La4MoSbSe2 (P2/m) was studied in HISS, where its total magnetic moment per atom equals 0.1 Bohr magnetons per atom.
Ti2WZr (P4/mmm, no. 123) was studied in SCAN, where its electronic density of states near the Fermi level (within about 0.2 eV) equals 1.491 states/eV per atom and its Fermi velocity averaged over the Fermi surface equals 2.946 10⁵ m/s.
Ni3Bi (I4/mmm) was studied in PET-OMat-S (machine-learned potential), where its lowest optical-branch frequency at the BZ center (negative for an imaginary mode) equals 90.44 cm^-1.
Hf2Se4Te2V (C2/m, no. 12) (at 1.5 GPa) was studied in r2SCAN+D3(BJ), where its electronic density of states near the Fermi level (within about 0.2 eV) equals 0.330 states/eV per atom, its spin polarization ratio near the Fermi energy equals 46.44 % and its largest local magnetic moment (spin contribution) equals 1.673 μ_B.
CrWB4 (P6/mmm) was studied in HSEsol, where its total magnetic moment per atom equals 0.4 Bohr magnetons per atom.
Within HSE06, Ni2In-type MnNiSi (at 6 GPa) (remark: doubtful) is found to have a cell volume per atom of 12 A^3/atom.
Within r2SCAN, O9Sr3Ti2Zr (Cmmm, no. 65) (at 6 GPa) is found to have an a-axis length of 5.577 Å, a cell parameter along the b axis of 16.74 Å, a c of 3.974 Å, a ρ of 5.316 g/cc, an average distance from each atom to its closest neighbor of 2.093 Å and a ⟨dNN⟩ (Sr site, 12-fold coordination) of 2.797 Å.
wolframite-type GaTaO4 (P2/c) was studied in HSE06, where its distance from gallium to the closest atom in its first coordination shell equals 1.957 Å and its longest Ga–neighbour distance in the first coordination sphere equals 2.045 Å.
Experimentally, unstrained C4F2O2Tl (P-1) has a volume of 13.59 Å³/atom (293 K, diffraction). C4F2O2Tl (P-1, no. 2) (+0.75% uniaxial strain along [010]) was studied in r2SCAN, where its cell volume per atom equals 13 A^3/atom.
Within r2SCAN, Al3Mn2Ru (P4/mmm, no. 123) (remark: doubtful) is found to have a ΔEf of -0.5 eV per atom.
Au2Se5Sr2Ti (C2/m, no. 12) was studied in PBEsol, where its cell volume per atom equals 23 A^3/atom.
AgPSe2 (R-3m, no. 166) was studied in PBEsol, where its cell volume per atom equals 19 A^3/atom.
Within PET-OMat-S (machine-learned potential), NbMo2Pt2Al6 (Cm) is found to have a ΔEf of -0.4 eV per atom.
In experiments on TiO2 (Pbca), the band gap is 3.0 eV (brookite). brookite TiO2 (Pbca) was studied in LDA, where its calculated lowest direct band-gap energy E_dir equals 2.178 eV.
B4Co2Ti (Immm, no. 71) was studied in PBEsol, where its ΔEf equals -0.7 eV per atom.
Within PBEsol, Cs2S4SrZn2 (C2/m, no. 12) is found to have a lowest optical-branch frequency at the BZ center (negative for an imaginary mode) of 45.70 cm^-1, a relative permittivity εr (electronic contribution, averaged over directions) of 4.656 and a mean long-wavelength refractive index of 2.158.
In the lab, MoTe2 (P63/mmc) shows a band gap of 0.96 eV (2H (alpha), 77 K, scanning tunneling spectroscopy). Within DD-r2SCANH, 2H-MoTe2 is found to have a calculated band gap Eg of 1.1 eV.
Within vdW-DF3-opt1, CuSiSr (P6_3/mmc, no. 194) is found to have an electronic density of states near the Fermi level (within about 0.2 eV) of 0.716 states/eV per atom.
Co2FeHf3 (P4/mmm, no. 123) was studied in PBEsol+DMFT, where its largest lasting magnetic moment of any d shell in the paramagnetic regime equals 0.413 μ_B, its maximum instantaneous local moment of a d shell equals 1.678 μ_B and its quasiparticle mass enhancement 1/Z equals 1.595.
La2Ni2SnSiAs2 (P4mm) was studied in HSE06, where its calculated band gap Eg equals 0.0 eV.
Within RPA@r2SCAN, NiSc3Zn2 (P-3m1, no. 164) is found to have a ΔEf of -0.4 eV per atom.
Mo4Ti3 (I4/mmm, no. 139) was studied in r2SCAN, where its cell volume per atom equals 16 A^3/atom.
Mg4Se5Te2Zn3 (R3m, no. 160) was studied in PBEsol, where its electronic density of states near the Fermi level (within about 0.4 eV) equals 0.127 states/eV per atom.
V9Cr4 (R-3m) was studied in PET-OMat-S (machine-learned potential), where its bulk modulus equals 176 GPa.